Simulation summary

When Bi2OS2 (space group P4/nmm) is calculated with DFT-HSE06, the calculated bandgap is 1.3 eV. Experiment gives it an optical gap of 0.99 eV (from a Tauc plot that assumes a direct transition, at an unstated temperature, by diffuse reflectance, on a powder).